Q: What does GW (G₀W₀@PBE) give for KO3Br (space group R3m)?
A: The calculated band-gap energy is 6.12 eV.

Q: What does GGA-PBEsol give for LaNi2Ge2 (space group I4/mmm)?
A: The calculated band-gap energy is 0.00 eV.
Measurements on it find a band gap of 0 eV (a metal, no gap).

Q: What does GGA-PBE give for MoSiAs (space group P4/nmm)?
A: The calculated band-gap energy is 0.00 eV.

Task: estimate the HSE06@PBE result for GeSi5 (space group I-4m2).
Answer: calculated band-gap energy 1.09 eV

Q: What does PBE+SOC give for rhombohedral Sb (space group R-3m)?
A: The calculated band-gap energy is 0.00 eV.
In experiments on Sb (amorphous), the band gap is 0.1 eV.

Task: estimate the r²SCAN result for Sn3PbTe4 (space group Pm-3m) (remark: doubtful: so small a gap may close between the k-points).
Answer: calculated band-gap energy 0.03 eV

Q: What does r²SCAN give for NbCu2Ir (space group P4/mmm) (on the lattice of NbRu2Ir)?
A: The calculated band-gap energy is 0.00 eV.

Q: What does GW (G₀W₀@PBE) give for chalcopyrite-type LiPN2 (at 20 GPa)?
A: The calculated band-gap energy is 5.19 eV.

Task: estimate the GGA-PBEsol result for cobalt monogermanide (space group Pm-3m).
Answer: calculated band-gap energy 0.00 eV
In experiments on CoGe (P213), the band gap is 0 eV (metallic, no gap).

Q: What does PBE0@PBE give for ordered Sr0.5Ca0.5F2 (space group P4/mmm)?
A: The calculated band-gap energy is 9.96 eV.

Q: What does SCAN give for dipotassium tetrabromopalladate (space group P4/mmm) (+3% [001] uniaxial strain, lateral dimensions fixed)?
A: The calculated band-gap energy is 1.54 eV.
In experiments on unstrained K2PdBr4 (P4/mmm), the optical gap is 1.82 eV (single crystal, 8 K, optical absorption).

Q: What does DFT-LDA give for AlB2-type scandium diboride (space group P6/mmm) (at 15 GPa)?
A: The calculated band-gap energy is 0.00 eV.
In the lab, ScB2 (P6/mmm) at ambient pressure shows a band gap of 0 eV (a metal, no gap).

Q: What does DFT-LDA give for CaWO4 (space group I41/a)?
A: The calculated band-gap energy is 4.18 eV.

Q: What does GGA-PBE give for zinc monoxide (-0.5% (0001) biaxial strain)?
A: The calculated band-gap energy is 0.82 eV.
Experimentally, unstrained ZnO (wurtzite, P63mc) has a band gap of 3.2 eV.

Q: What does PW91 give for HfZr2N3 (space group I4/mmm)?
A: The calculated band-gap energy is 0.00 eV.

Q: What does RPBE give for ordered AlAs0.5Sb0.5 (space group P-4m2)?
A: The calculated band-gap energy is 0.79 eV.

Q: What does GGA-PBE give for Ta2RhAl5 (space group P4/mmm) (on the lattice of W2RhAl5)?
A: The calculated band-gap energy is 0.00 eV.

Q: What does GGA-PBEsol give for ZnAl2O4 spinel (space group Fd-3m) (+1.6% uniaxial strain along [001])?
A: The calculated band-gap energy is 3.94 eV.

Q: What does r²SCAN give for zinc-blende CdTe (space group F-43m) (+2.4% biaxial strain in the (001) plane)?
A: The calculated band-gap energy is 1.01 eV.
In the lab, unstrained CdTe (zincblende, F-43m) shows a band gap of 1.49 eV (298 K, direct).

Q: What does HSE06@PBE give for antifluorite Li2Se (space group Fm-3m) (+0.5% biaxial strain in the (001) plane)?
A: The calculated band-gap energy is 3.75 eV.

Q: What does HSE06@PBE give for ordered RbBr0.5Cl0.5 (space group P4/mmm)?
A: The calculated band-gap energy is 5.75 eV.

Task: estimate the r2SCAN+D4 result for 6H-SiC (space group P63mc) (+0.8% biaxial strain in the (11-20) plane).
Answer: calculated band-gap energy 2.30 eV
Measurements on unstrained SiC (6H, P63mc) find a band gap of 3.0 eV (298 K).

Task: estimate the GW (G₀W₀@PBE) result for ordered Ga0.5Al0.5N (space group P3m1) (+2% (11-20) biaxial strain).
Answer: calculated band-gap energy 3.84 eV

Q: What does HSE give for tetragonal lanthanum orthovanadate?
A: The calculated band-gap energy is 4.50 eV.
Experimentally, LaVO4 (monoclinic monazite, P21/c) has a band gap of 3.4 eV (powder, 300 K, diffuse reflectance).

Task: estimate the GGA-PBEsol result for dibarium nitride (space group R-3m) (-2.4% (0001) biaxial strain).
Answer: calculated band-gap energy 0.00 eV
As measured, unstrained Ba2N (R-3m) has a band gap of 0 eV (metallic, no gap).

Q: What does LAK give for NaNCO (space group R3m) (+1% (11-20) biaxial strain)?
A: The calculated band-gap energy is 4.65 eV.

Task: estimate the GGA-PBEsol result for C15 ZrW2 (-1% (110) biaxial strain).
Answer: calculated band-gap energy 0.00 eV
Experimentally, unstrained ZrW2 (Fd-3m) has a band gap of 0 eV (a metal, no gap).

Q: What does LAK give for ordered ZnS0.5Te0.5 (space group R3m) (+1.5% (0001) biaxial strain)?
A: The calculated band-gap energy is 1.04 eV.
When unstrained ZnS0.5Te0.5 (alloy) is measured, the band gap is 2.36 eV.

Q: What does r2SCAN+D3(BJ)+SOC give for VNb2CN2 (space group I4/mmm)?
A: The calculated band-gap energy is 0.00 eV.

Task: estimate the RPBE result for löllingite-type ruthenium diarsenide.
Answer: calculated band-gap energy 0.53 eV
Experimentally, RuAs2 (Pnnm) has a band gap of 0.8 eV.

Q: What does r²SCAN give for Mo3Ru2Al (space group P4/mmm)?
A: The calculated band-gap energy is 0.00 eV.

Task: estimate the HSE06@PBE result for hexagonal InGaO3 (space group P63/mmc) (+0.8% uniaxial strain along [0001]).
Answer: calculated band-gap energy 3.11 eV
In the lab, unstrained InGaO3 (β-Ga2O3 type, C2/m) shows a band gap of 3.3 eV (approximate).